According to r²SCAN-L, Ba2TiTaO6 (Fm-3m) (at 4.5 GPa) has a calculated electronic band gap of 0.00 eV.

At the r2SCAN level, Ni5MoNb6 (Immm) shows a mean density of states in a window of roughly ±0.4 eV centred on E_F of 1.108 states/eV per atom.

At the r2SCAN level, ordered Cd0.25Hg0.75S (R3m) shows a volume of 26.0 A^3/atom.

At the BLYP level, CdK2 (P6/mmm) (fixed K2Ag cell) (remark: doubtful) shows a mean density of states in a window of roughly ±0.2 eV centred on E_F of 0.739 states/eV per atom and an average band velocity magnitude at E_F of 4.855 10⁵ m/s.

At the HSE06 level, Ru2Te (P6_3/mmc) shows a B_0 of 199 GPa.

According to B3PW91, α-cristobalite GeO2 (P41212) has a calculated electronic band gap of 5.57 eV. Experimentally, GeO2 (amorphous) has an optical gap of 5.63 eV.

According to optB86b-vdW, GaNi2Mg (P4/mmm) (remark: doubtful: it includes the strain energy of another functional's geometry) has a total energy with respect to the Fm-3m-ordered phase of 15.99 meV atom⁻¹.

According to MACE-MPA-0 (machine-learned potential), B2 CuTi (Pm-3m) has a volume of 14.6 A^3/atom. In experiments on CuTi (P4/mmm), the volume is 14.08 Å³/atom (diffraction).

According to r2SCAN, TaV2N3 (R32) has an elastic constant C33 of 912.1 GPa, an elastic constant C44 of 253.7 GPa, a Poisson's ratio (Voigt–Reuss–Hill average) of 0.208, an aggregate compressional wave velocity V_P of 8.459 km/s, a shear sound speed (polycrystalline) of 5.136 km/s and a Θ_D (elastic) of 802.4 K.

At the PBEsol+DMFT level, Rh2ZnPtBi8 (I4/mmm) shows a calculated electronic band gap of 0.00 eV.

According to PET-MAD-S 1.6 (machine-learned potential), BaAg2ZnSi (Imm2) (remark: without LO-TO splitting) has a highest phonon wavenumber at q = 0 (without LO–TO splitting) of 200 1/cm.

According to WC, Sr2AgTl (P21/m) (remark: doubtful: it relaxed to a cell whose proportions differ from the given one's by over 8%) has a mean density of states in a window of roughly ±0.2 eV centred on E_F of 0.878 states/eV per atom.